1. Lu(OH)2Cl (P2_1/m, monoclinic): r²SCAN+D4 average volume per atom 11 Å³/atom [lab value: volume = 11.46 Å³/atom (140 K, diffraction)]
2. KTa2O4F3 (I4/mmm): r²SCAN+rVV10 B_0 87 GPa